Crystal  Symmetry  Method  Bulk elastic modulus [GPa]  measured
tetragonal TcNbSc  P4/nmm, #129  r²SCAN+rVV10  127  -
monoclinic Al₂La₂Ge₃  C2/m, #12  r²SCAN+rVV10  73  -
Sc3Ni2Zn9  Immm  r2SCAN  101  -
tetragonal BiLaSb  P4/nmm, #129  r²SCAN+rVV10  58  -
rhombohedral trithorium tetranitride (Th₃N₄)  R3̄m, #166  r2SCAN  155  -
cubic cesium hexachlororhenate(IV) (Cs₂ReCl₆)  Fm3̄m, #225  r²SCAN+rVV10  16  -
orthorhombic GaTlO₂  Ima2, #46  r2SCAN  74  -
monazite-type lanthanum orthoarsenate  P2₁/c, #14  r2SCAN  106  -
cubic Bi₃Ca₄  I4̄3d, #220  r2SCAN  37  -
BaSi2O5  C2/c  r2SCAN  56  -
Cu5Zn2Ge  Pm  r2SCAN  136  -
chalcopyrite CdSnP2  I-42d  r2SCAN  65  -
monoclinic zinc tungsten oxide (ZnWO₄)  P2/c, #13  r²SCAN+rVV10  169  bulk modulus 153 GPa (ultrasonic velocities)
YBiCr2O8  F222  r²SCAN+U  127  -
Ti6C2O  P42/mnm  r2SCAN  196  -
monoclinic dithallium tritelluride (Tl₂Te₃)  C2/c, #15  r2SCAN  22  -